Calculated properties

[MACE-MPA-0 (machine-learned potential)] Cd3Mg (R-3m): volume = 22.7 Å³/atom; vs experiment: Cd3Mg (P63/mmc): volume 21.22 Å³/atom (diffraction)
[LDA] SiGe (R-3m): volume = 20.6 Å³/atom
[revPBE] Al2Co3Ru3 (No. 187): DOS near E_F (about ±0.2 eV) = 1.204 states/eV per atom, DOS spin polarization near E_F = -14.96 %, highest spin moment of any atom = 0.977 Bohr magnetons
[SevenNet-0 (machine-learned potential)] RhRu2Ta (No. 123) (remark: without LO-TO splitting): highest Γ-point phonon frequency = 154 1/cm
[GLLB-SC] ordered MoTe1.75S0.25 (No. 8), -1.5% (001) biaxial strain: computed minimum vertical band gap = 1.047 eV
[GGA-PBE] IrMoO4 (No. 65) (remark: not the ground state): largest O–ligand distance in the first coordination shell = 2.031 Å
[LDA] hcp In (P63/mmc) (remark: without LO-TO splitting): highest Γ-point phonon frequency = 110 1/cm
[GGA-PBE] cubic Rb3Sb: volume = 45.1 Å³/atom
[GGA-PBE] Ba3HfO9Zr2 (No. 65), +3% (001) biaxial strain (remark: doubtful): m_h* (harmonic average over directions) = 1.215 m0
[GGA-PBE] HfN2W (No. 174): volume = 11.7 Å³/atom
[LDA] CCu3Te (No. 47): ΔE_f = 0.55 eV/atom
[GGA-PBEsol] Ga2KNaTe4 (No. 97), under uniaxial strain of +2% in the [110] direction, other dimensions fixed: computed minimum vertical band gap = 0.553 eV
[HSEsol] BN, sheet: EA = 0.92 eV
[HSE06@PBE] BrCdS2Sb (No. 12): computed minimum vertical band gap = 2.319 eV
[PET-MAD-S 1.6+D3(BJ) (machine-learned potential)] AsScSe2Te, freestanding sheet: average in-plane Young's modulus of the sheet = 42.45 N/m
[GGA-PBE] Cd3STe2 (No. 119): volume = 32.6 Å³/atom
[HSE03] B2InN3 (No. 8): computed bandgap energy = 3.32 eV
[PET-OMAD-S (machine-learned potential)] ordered Hf0.75Ti0.25C (No. 47): compression modulus = 234 GPa
[PBE+U] Ag2CrMn3O8 (No. 166): ΔE_f = -1.62 eV/atom
[HSE06@PBE] N8Si3Zr3 (No. 146), -1.2% (0001) biaxial strain: computed minimum vertical band gap = 3.861 eV
[GGA-PBE] In2YAlN4 (Cm): m_h* (harmonic average over directions) = 1.929 m0, polycrystalline shear modulus in the Voigt-Reuss-Hill approximation = 49.19 GPa, Young's modulus (Voigt–Reuss–Hill average) = 130.8 GPa, VRH Poisson's ratio = 0.330, polycrystalline P-wave velocity = 5.923 km s⁻¹
[r²SCAN+rVV10] GaInLu3N5 (No. 160): effective mass of electrons = 0.42 m0
[PBE+D3(BJ)] MoS2Se2Ti (No. 156), uniaxial [1-100] strain of -1% (remark: doubtful): DOS near E_F (about ±0.2 eV) = 0.217 states/eV per atom
[LAK] MoTi (No. 221): DOS near E_F (about ±0.2 eV) = 1.877 states/eV per atom, average electron speed at the Fermi level = 4.004 10⁵ m/s, energy difference ΔE with respect to the Cmmm phase = 85.76 meV atom⁻¹